First-principles data

Mn2ZrTiO6 (R3) by PBE0 => calculated energy gap 3.30 eV
In3AsSb2 (Cc), P1 order with 56% unlike pairs by DFT-PBE => calculated energy gap 0.00 eV
trigonal In<sub>2</sub>PAs (No. 156) by HSE06@PBE => calculated energy gap 0.78 eV
zinc-blende SiSn by DFT-PBEsol => calculated energy gap 0.46 eV
Ga4PAs3 (Pm), at 0.5 GPa by PBEsol+D3 => calculated energy gap 0.77 eV [lab value: Ga4PAs3 (alloy, F-43m): band gap 1.72 eV (film, photoluminescence)]
clinopyroxene CoGeO<sub>3</sub>, FM by DFT (LDA) => calculated energy gap 0.00 eV
hexagonal W<sub>3</sub>MoS<sub>8</sub> (No. 187), (0001)-plane biaxial strain: -0.75% by MS2 => calculated energy gap 0.93 eV [lab value: Mo0.25W0.75S2 (alloy, P63/mmc): optical gap 1.9 eV (1 layer, reflectance contrast at room temperature)]
orthorhombic CrSb<sub>2</sub> (No. 43), (010)-plane biaxial strain: -3% by DFT (LDA) => calculated energy gap 0.00 eV [lab value: unstrained CrSb2 (marcasite/loellingite type, Pnnm): band gap 0.16 eV (300 to 550 K, thermal gap, from slope Eg/2kT, resistivity vs temperature)]